Formula  Space group  System  Method  Remark  Result  experiment
Ru3Pt  Pm-3m  -  PET-OMat-S (machine-learned potential)  -  Hill shear modulus 180.1 GPa; E_VRH 446.1 GPa; stiffness matrix element C11 461.4 GPa; stiffness matrix element C12 196.0 GPa; stiffness matrix element C44 221.0 GPa; ν_VRH 0.239  -
HfNbSi₂  Pmmm, orthorhombic  -  PBEsol  -  crystal density 8.413 g cm⁻³; mean nearest-neighbour (NN) spacing 2.644 angstrom; lattice constant a 3.675 angstrom; lattice constant b 3.803 angstrom; length of lattice vector c 4.627 angstrom; ⟨d⟩ from the Hf site to its 12 NNs 2.864 angstrom  -
3R-CuInO₂  -  -  PET-OMAD-S (machine-learned potential)  -  V/N 13.7 Å3/atom  volume 13.60 Å³/atom (diffraction)
ordered GaP₀.₇₅As₀.₂₅  Amm2, orthorhombic  at a pressure of 1.5 GPa  PBE  -  me* 0.11 m_0  -
FeMgO₃  R3̄, rhombohedral  -1% [0001] uniaxial strain  PBEsol  -  DOS within ~0.2 eV of EF 0.553 states/eV per atom; spin polarization P close to the Fermi level -100 %; max. atomic spin moment ms 1.581 Bohr magnetons; strain energy 0.615 meV atom⁻¹; σ (uniaxial, tension positive) -2.085 GPa  -
Au₃CuSn₄  P3̄m1, trigonal  +2.4% [11̄00] uniaxial strain  PBEsol  -  ⟨ε⊥⟩ -0.941 %  -
AlAsB₃N₃  Pmm2, orthorhombic  -  HSE06  -  computed energy gap 1.78 eV  -
Ni₂PdRuSi₈  P4/mmm, tetragonal  -  PET-OMat-S (machine-learned potential)  -  V/N 14.4 Å3/atom  -
AgLi₃  Fm3̄m, cubic  -  PBEsol  -  stiffness matrix element C44 21.68 GPa; ν_VRH 0.367  -
AlAs₃Ga₄Sb₂  Cm, monoclinic  +1.6% biaxial strain parallel to (001)  PBE  -  longest Al–X distance (X = first-shell neighbor) 2.691 angstrom; εzz (z normal to the (001) plane) -1.077 %  -
Cu₃Pt  C2/m, monoclinic  shear strain of +2.25% between the [100] and [010] directions  PBEsol  -  DOS within ~0.2 eV of EF 0.361 states/eV per atom; average Fermi velocity 6.731 10⁵ m/s; strain energy 1.137 meV atom⁻¹; shearing stress (τ) 1.316 GPa  -
Al₇As₂N₂P₃  Cm, monoclinic  at a pressure of 1.5 GPa  PBEsol  -  computed energy gap 0.77 eV  -
ordered Ge₀.₂₅Si₀.₇₅  P3m1, trigonal  +2% biaxial strain parallel to (101̄0)  r²SCAN  -  computed energy gap 0.31 eV  -
AgAlSb₂Se₅  P3m1, trigonal  -  TPSS  doubtful: it includes the strain energy of another functional's geometry  E_f -0.34 eV/atom  -
BaO₆SrTa₂  Amm2, orthorhombic  -  PBE  doubtful: it includes the strain energy of another functional's geometry  E_f -2.69 eV/atom  -
CsCl-type HgLa  -  -1.5% biaxial strain parallel to (001)  r²SCAN  without LO-TO splitting  highest Γ-point phonon frequency 76 cm⁻¹  -